Computed values

With r2SCAN, we obtain for Tb2SnS5 (Pbam) a heat of formation of -1.68 eV atom⁻¹.
With the RPA on formation and cohesion (on PBE's orbitals), we obtain for half-Heusler TiPtSn a random-phase-approximation (RPA) formation energy of -0.90 eV atom⁻¹.
Calculations on Na5Al4F17 (Imm2) with r2SCAN yield a volumetric mass density of 2.91 g/cm^3 and an E_coh of 4.88 eV atom⁻¹.
With r2SCAN+rVV10, we obtain for Br7 K5 Rb2 (Immm) a magnetic moment of 0.00 Bohr magnetons per atom.
With r2SCAN+rVV10, we obtain for Ge1 In2 Na2 S6 (Fdd2) a heat of formation of -0.87 eV atom⁻¹.
With PBE, we obtain for Ge3 Hf1 Mo4 (Ima2) a cell volume per atom of 15.9 Å^3/atom.
With r2SCAN+U+rVV10, we obtain for Cl5 Cs2 V1 (P4/mmm) a magnetic moment of 0.00 Bohr magnetons per atom.
With r2SCAN, we obtain for Co3 Cu1 Pd1 Pt1 (C2) a magnetic moment of 1.09 Bohr magnetons per atom.
With r2SCAN+rVV10, we obtain for Cr1 O3 Rh1 (R3c) a cell volume per atom of 10.1 Å^3/atom.
Calculations on Be1 Co1 O2 (Pna21) with r2SCAN+U yield a maximum magnetic moment on an individual atom of 2.46 μ_B, a saturation magnetization of 0.00 T and a FM stabilisation energy against the most favourable competing order of -45 meV per magnetic atom.
Calculations on Ba1 In1 Na1 P2 (Cmc21) with PBE yield a volumetric mass density of 4.24 g/cm^3, a decomposition energy ΔEd (compound minus competing phases) of -16 meV/atom and an E_coh of 3.13 eV atom⁻¹.
Calculations on Cs1 O6 Pt2 (Fd-3m) with r2SCAN yield a volumetric mass density of 7.84 g/cm^3, a decomposition energy ΔEd (compound minus competing phases) of 58 meV/atom, an E_coh of 3.92 eV atom⁻¹ and a DOS(EF) of 0.30 per eV per atom.
With HSE06, we obtain for Br1 Hg1 I1 (Cmc21) a theoretical direct gap Eg^dir of 2.90 eV. In experiments on Br1 Hg1 I1 (alloy, Cmc21), the band gap is 2.7 eV (approximate absorption edge from UV-vis diffuse reflectance).
With r2SCAN, we obtain for Hf1 Ir3 Si2 (P-3m1) a heat of formation of -0.80 eV atom⁻¹.
With LDA, we obtain for MAX-phase Mo2GaC (compare: mixture) a V0 (LDA) of 12.76 Å^3/atom and a LDA formation energy of -0.194 eV atom⁻¹.
With PBE, we obtain for Gd6 S11 (P2) a cell volume per atom of 21.8 Å^3/atom.
With PBE, we obtain for Ir3 Mn1 (Pm-3m) a magnetic moment of 0.52 Bohr magnetons per atom.
With r2SCAN+U, we obtain for thortveitite-type Co2As2O7 a heat of formation of -1.42 eV atom⁻¹.
Calculations on Fe1 O4 Sb1 (Pnc2) with r2SCAN+rVV10 yield a heat of formation of -1.67 eV atom⁻¹.
Calculations on Ca1 F6 Mn1 Na1 (P21) with r2SCAN+U+rVV10 yield a volumetric mass density of 3.37 g/cm^3 and a decomposition energy ΔEd (compound minus competing phases) of 57 meV/atom.
Calculations on La2 Ni1 O6 W1 (P21/c) with r2SCAN yield a theoretical VBM–CBM gap of 0.25 eV.
Calculations on Cu1 In1 La2 S5 (Cmc21) with PBE yield a cell volume per atom of 21.7 Å^3/atom.
Calculations on C7 N3 Si7 Zr3 (P3m1) with PBE yield a heat of formation of -0.55 eV atom⁻¹.
Calculations on CsVO2F2 (Amm2) with PET-MAD, harmonic (on a structure that the potential relaxed and DFT didn't) yield a lowest zone-center optical phonon frequency (MLIP, imaginary shown as negative) of 80 cm-1, a highest zone-centre mode wavenumber from an ML force field neglecting LO/TO splitting of 901 cm-1, a lowest vibrational wavenumber among modes that double the unit cell (machine-learned force field, negative when imaginary) of 18 cm-1, a most negative phonon frequency (MLIP, 0 if no imaginary modes) of 0 cm-1, a maximum phonon frequency (machine-learning potential) of 1010 cm-1 and a mean phonon frequency ⟨ω⟩ (MLIP) of 322 cm-1.